PBEsol+SOC predicts that tetragonal Al3Ir2Mn (P4/mmm, No. 123) has a total magnetic moment per atom of 0.26 Bohr magnetons per atom.

optB86b-vdW gives CoNi (Pm-3m) a total magnetic moment per atom of 1.13 Bohr magnetons per atom. Experimentally, Co0.5Ni0.5 (alloy, fcc, Fm-3m) has a saturation moment per atom of 1.173 μB (298 K).

rVV10 predicts that trigonal NiSn2F6 (P-3, No. 147) (alternating spin-up and spin-down (10-11) planes) has a total magnetic moment per atom of 0.00 Bohr magnetons per atom.

DFT-LDA predicts that orthorhombic WNb2TiSe8 (Pmm2, No. 25) (remark: doubtful) has a total magnetic moment per atom of 0.00 Bohr magnetons per atom.

WC predicts that trigonal NiPb2F6 (P-3m1, No. 164) (lattice parameters set to Ba2NiF6 values) has a total magnetic moment per atom of 0.22 Bohr magnetons per atom.

GGA-PBEsol predicts that tetragonal Pd5MnSi (P4/mmm, No. 123) (biaxial ε_∥ = +3.6%, (001) plane) has a total magnetic moment per atom of 0.59 Bohr magnetons per atom.

GGA-PBEsol gives tetragonal V5Te4 (I4/m, No. 87) (under an applied pressure of 6 GPa) a total magnetic moment per atom of 0.00 Bohr magnetons per atom.

r²SCAN predicts that trigonal Cu2LiF6 (P321, No. 150) has a total magnetic moment per atom of 0.33 Bohr magnetons per atom.

rev-vdW-DF2 predicts that cubic Laves phase YCo2 (Fd-3m) has a total magnetic moment per atom of 0.46 Bohr magnetons per atom. In the lab, YCo2 (amorphous) shows a saturation moment per atom of 1.07 μB (approximate, moment per Co atom).

HSE gives orthorhombic Cu2Gd (Imma, No. 74) ((001)-plane biaxial strain: +3%, cell clamped out of plane) a total magnetic moment per atom of 2.48 Bohr magnetons per atom.

HSE gives monoclinic CoYF5 (C2/c, No. 15) a total magnetic moment per atom of 0.43 Bohr magnetons per atom.

AM05+U gives rhombohedral MoZnF6 (R-3, No. 148) a total magnetic moment per atom of 0.25 Bohr magnetons per atom.

GGA-PBEsol gives tetragonal bilayer strontium ruthenate (Sr3Ru2O7) (I4/mmm, No. 139) (biaxial ε_∥ = +1%, (110) plane) a total magnetic moment per atom of 0.23 Bohr magnetons per atom.

WC predicts that tetragonal GaFeMn2 (P4/mmm, No. 123) has a total magnetic moment per atom of 1.40 Bohr magnetons per atom. Experiment gives GaFeMn2 (tetragonal Heusler (D0_22-type), I4/mmm) a saturation moment per atom of 0.1775 μB (5 K, magnetometry).

OFR2 predicts that trigonal WReTe4 (P-3m1, No. 164) has a total magnetic moment per atom of 0.14 Bohr magnetons per atom.

GGA-PBEsol gives V2Cr2Al5 (Immm) (+2% biaxial strain in the (001) plane, other dimensions held) a total magnetic moment per atom of 0.21 Bohr magnetons per atom.